First-principles data

r²SCAN run on GaVO4 in P2/c finished: lowest optical phonon at the zone centre (negative if imaginary) = 106.9 cm⁻¹
r²SCAN run on tetragonal YPt3P in I4mm, no. 107 finished: resistivity at 300 K = 23.7 μΩ cm
rVV10 run on triclinic AgBiW2O8 in P-1, no. 2 (remark: doubtful: it includes the strain energy of another functional's geometry) finished: energy of formation = -1.88 eV per atom
rSCAN run on Ti3In in I4/mmm, -1% uniaxial strain along [001] finished: density of states within about 0.2 eV of the Fermi level = 0.820 states/eV per atom, mean Fermi velocity = 2.636 10⁵ m/s
GGA-PBEsol run on Ge2STe in Cm, +1% biaxial strain in the (001) plane finished: energy relative to the unstrained cell = 1.020 meV/atom, mean in-plane stress, positive in tension = 0.713 GPa
MACE-MPA-0 (machine-learned potential) run on hexagonal Ba3BPO3 in P6_3/mmc, no. 194 finished: volume = 22.4 Å³ per atom [experiment: volume = 22.13 Å³/atom (diffraction)]
LDA run on rhombohedral In5N2PAs2 in R3m, no. 160 finished: density of states within about 0.2 eV of the Fermi level = 0.121 states/eV per atom
HSE run on orthorhombic ordered ScSb0.2As0.8 in Immm, no. 71 finished: density of states within about 0.2 eV of the Fermi level = 0.095 states/eV per atom